DFT results

At the r2SCAN meta-GGA level, interstitial carbon in Ag₄Zn₃Al₂ (P1̄) shows a C binding energy (one added atom) of -2.72 eV, a relaxation volume Ω_rel of an interstitial carbon atom of 10.5 Å3 and a change in total magnetization of the cell upon insertion of one C atom of 0.00 Bohr magnetons. According to r²SCAN+rVV10, BaRh₂Bi₂ (P2₁/m) has a crystal density of 10.23 g/cc, an energy above the lowest-energy combination of other phases of 16 meV atom⁻¹, a cohesive energy per atom of 4.32 eV per atom and an electronic density of states at the Fermi level N(E_F) of 0.55 per eV per atom. At the RPBE level, the (201) surface of AgSn3Se4 (Cmmm) shows a specific surface energy of 0.1 J/m^2. According to a hydrogen-like model (on r²SCAN+rVV10's band mass), interstitial hydrogen in ordered CdSnSb₀.₅As₁.₅ (C2) (remark: a hydrogen-like estimate) has a depth of the defect donor level from the conduction band edge (HSE06 hybrid functional) of 0.00 eV and a HSE06 energy separation between the deepest defect level and the nearest band edge of 0.00 eV. At the r²SCAN+rVV10 level, InSbTe₂ (R3̄m) shows a crystal density of 6.52 g/cc, an energy above the lowest-energy combination of other phases of 89 meV atom⁻¹, a cohesive energy per atom of 2.81 eV per atom and an electronic density of states at the Fermi level N(E_F) of 0.05 per eV per atom. According to an estimate of Ce³⁺'s light (PBEsol ΔSCF and a learned potential's force constants), Sr₂AgO₂Cl (R3̄m) has an estimated ΔE_Stokes(Ce³⁺) of 0.78 eV and an estimated bandwidth of each component of the Ce³⁺ emission doublet at room temperature of 363 meV. At the r2SCAN meta-GGA level, Ca₄ZnO₅ (I4) shows a crystal density of 3.90 g/cc, an energy above the lowest-energy combination of other phases of 61 meV atom⁻¹ and a cohesive energy per atom of 5.24 eV per atom. At the r2SCAN meta-GGA level, UPt₂Ga (P6₃/mmc) shows a rigidity modulus of 49 GPa and a Young's modulus of 133 GPa.